Simulation summary

KGaBr₆ (space group P1, No. 1); r2SCAN meta-GGA; theoretical band gap: 2.46 eV
Rh₄Ru₅ (space group I4/mmm, No. 139); PET-OMat-S (machine-learned potential); elastic constant C44: 221.1 GPa; Poisson's ratio (Hill average): 0.241; longitudinal speed of sound in a polycrystal: 6.412 km/s; transverse speed of sound in a polycrystal: 3.743 km/s; elastic Debye temperature: 514.2 K
Mo2Cr3C2 (space group C2/m); SevenNet-l3i5 (machine-learned potential); shear modulus (Hill average): 108.6 GPa; Young's modulus (Hill average): 290.5 GPa; Poisson's ratio (Hill average): 0.337; longitudinal speed of sound in a polycrystal: 7.270 km/s; transverse speed of sound in a polycrystal: 3.606 km/s; elastic Debye temperature: 549.2 K
BaCaRuInO₆ (space group F4̄3m, No. 216); SevenNet-l3i5 (machine-learned potential) (remark: not the ground state); formation energy: -1.81 eV per atom
BaLaAlO₄ (space group I4mm, No. 107); PET-OMat-S (machine-learned potential); volume: 13.9 Å³ per atom
Ru₃RhCo₃ (space group R3m, No. 160); r2SCAN meta-GGA; net magnetic moment: 0.98 μB per atom
Ti₂NbCu₃ (space group Amm2, No. 38); DFT (PBEsol); formation energy: 0.09 eV per atom
Ce2Rh3Al (space group R-3m); MACE-MPA-0 (machine-learned potential); shear modulus (Hill average): 40.10 GPa; Young's modulus (Hill average): 108.5 GPa; elastic constant C11: 196.6 GPa; elastic constant C12: 76.50 GPa; elastic constant C13: 89.48 GPa; elastic constant C33: 210.1 GPa
WSeS (space group C2/m), C2/m order with 65% unlike pairs; rev-vdW-DF2; formation energy: -0.76 eV per atom
SrMg₆As₂ (space group P4/mmm, No. 123), 3 GPa; r2SCAN meta-GGA; lattice constant a: 4.211 Å; lattice constant c: 11.12 Å; density: 3.229 g/cm³; mean distance to the nearest neighbour: 2.826 Å; mean distance from the Mg site to its first shell of neighbours: 3.008 Å
Ti3RuCoCu (space group I4/mmm), +0.75% biaxial strain in the (001) plane; r2SCAN meta-GGA; net magnetic moment: 0.07 μB per atom
ZrTiMoPd (space group P4mm); PET-OMat-S (machine-learned potential); shear modulus (Hill average): 42.06 GPa; Young's modulus (Hill average): 115.1 GPa; elastic constant C11: 213.7 GPa; elastic constant C12: 128.2 GPa; elastic constant C13: 101.8 GPa; elastic constant C33: 224.5 GPa
BaCaPb (space group P4/nmm, No. 129); r2SCAN meta-GGA; formation energy: -0.78 eV per atom
MnGa2Al6 (space group P-62m), P-62m order with 0% unlike pairs; r2SCAN meta-GGA; density of states within about 0.4 eV of the Fermi level: 0.340 states/eV per atom
BaCaMg4As4 (space group Cmme); r2SCAN meta-GGA (remark: doubtful); hole mass (harmonic mean over directions): 0.446 m_e
Rh3Zn2Sb (space group P-3m1), -2.4% uniaxial strain along [11-20]; DFT (PBEsol); volume: 14.4 Å³ per atom
Ca₂MnBr₆ (space group R3̄, No. 148); SCAN; theoretical band gap: 3.38 eV
SnPAs₂ (space group R3m, No. 160); rVV10; volume: 24.5 Å³ per atom
Mo₆RhPd (space group Pm3̄, No. 200); HSE06 hybrid DFT; theoretical band gap: 0.00 eV
α-Zn₂V₂O₇ (space group C2/c, No. 15), 3 GPa; PET-OMAD-S (machine-learned potential); volume: 12.5 Å³ per atom [measured: Zn2V2O7 (C2/m) at ambient pressure: volume 12.71 Å³/atom (diffraction)]
Cs2NbBr2I4 (space group I4/mmm); HSE06 hybrid DFT (remark: doubtful: a missing or small moment may come from starting with too little spin, or none); density of states within about 0.2 eV of the Fermi level: 0.446 states/eV per atom
FePd₃Ni₄ (space group I4/mmm, No. 139); PET-OMat-S (machine-learned potential); volume: 12.7 Å³ per atom
URuGa₅ (space group P4/mmm, No. 123); DFT (PBEsol) (remark: not the ground state); lattice constant a: 4.285 Å; lattice constant c: 6.667 Å; density: 9.327 g/cm³; mean distance to the nearest neighbour: 2.639 Å [measured: c = 6.8 Å (HoGa5Co type)]
Ag5Sn2 (space group P-1), -0.8% biaxial strain in the (010) plane; DFT (PBEsol); volume: 18.6 Å³ per atom
RbCuGaF₆ (space group P312, No. 149); rSCAN (remark: doubtful: it includes the strain energy of another functional's geometry); formation energy: -2.56 eV per atom
MgTaCo₄Ga₂ (space group P4/mmm, No. 123), ε_[110] = +1.5%, uniaxial; SevenNet-0 (machine-learned potential); volume: 12.8 Å³ per atom
Hf₃Ta₄TiSi₄ (space group Amm2, No. 38), -2% (001) biaxial strain; r2SCAN meta-GGA; density of states within about 0.4 eV of the Fermi level: 0.501 states/eV per atom; energy relative to the unstrained cell: 16.57 meV/atom; mean in-plane stress, positive in tension: -8.240 GPa
C₄H₇BrINTe₂ (space group Cc, No. 9), under uniaxial strain of +2% in the [001] direction, other dimensions fixed; HSE06 hybrid DFT (remark: doubtful: a control may not isolate what it is meant to, or may not be quite as described); theoretical band gap: 2.79 eV
Ta2Mn3Al (space group P4/mmm), -3.6% biaxial strain in the (110) plane; DFT-LDA; density of states within about 0.2 eV of the Fermi level: 0.927 states/eV per atom; spin polarisation near the Fermi level: -54.45 %; largest spin moment on one atom: 0.729 μB
Li₃GaTe₄ (space group I4̄2m, No. 121); r2SCAN meta-GGA; density of states within about 0.2 eV of the Fermi level: 0.455 states/eV per atom
K₂PdHg₂Cl₈ (space group C2/m, No. 12), +1.5% (100) biaxial strain; GLLB-SC (remark: doubtful); hole mass (harmonic mean over directions): 3.523 m_e
Sc₅Ag₄In (space group P4/mmm, No. 123); HSE06 hybrid DFT (remark: doubtful: it includes the strain energy of another functional's geometry); formation energy: -0.34 eV per atom